Q: What does GGA-PBE give for Ni<sub>2</sub>LiSi<sub>3</sub> (space group I4<sub>1</sub>/amd)?
A: The largest atomic spin magnetic moment is 0.000 μ_B.

Task: estimate the r2SCAN+D4 result for CuAu-ordered Al<sub>0.5</sub>Ga<sub>0.5</sub>As (space group P-4m2).
Answer: wavenumber of the lowest-lying optical phonon at the Brillouin zone centre (negative if imaginary) 100.3 cm⁻¹

Task: estimate the PET-OMat-S (machine-learned potential) result for Co<sub>2</sub>Cu<sub>2</sub>Pt (space group R3m).
Answer: wavenumber of the lowest-lying optical phonon at the Brillouin zone centre (negative if imaginary) 58.67 cm⁻¹

In experiments on SnSrO3 (Pnma) at ambient pressure, the volume is 13.07 Å³/atom (diffraction).
Q: What does rigid-ion Morse (force field) give for cubic perovskite SnSrO<sub>3</sub> (at 10 GPa)?
A: The mean atomic volume is 12.7 Å³ per atom.

Task: estimate the PET-OMat-S (machine-learned potential) result for TiMoN2 (space group P-3m1).
Answer: K<sub>0</sub> 299 GPa

Q: What does DFT-LDA give for SnMgO<sub>2</sub> (space group P4mm)?
A: The m<sub>e</sub>* is 0.32 mₑ.

Task: estimate the PET-MAD-S 1.6 (machine-learned potential) result for HgPbSeTe (space group R3m).
Answer: E<sub>form</sub> -0.32 eV/atom

Measurements on AuZn (Pm-3m) find a volume of 15.58 Å³/atom (diffraction).
Q: What does SevenNet-l3i5 (machine-learned potential) give for B2 AuZn (space group Pm-3m)?
A: The mean atomic volume is 16.3 Å³ per atom.

Task: estimate the HSE result for Sr2BiNbO6 (space group I4/m).
Answer: calculated band gap E<sub>g</sub> 3.10 eV

Task: estimate the HSE result for HfAl<sub>2</sub>SrO<sub>6</sub> (space group P4/mmm).
Answer: calculated band gap E<sub>g</sub> 3.52 eV

Q: What does PBE+rVV10L give for FeRu (space group Cm) (remark: doubtful: it includes the strain energy of another functional's geometry)?
A: The E<sub>form</sub> is 0.19 eV/atom.

Task: estimate the HSE result for SnGe3Se4 (space group Pm).
Answer: calculated band gap E<sub>g</sub> 1.06 eV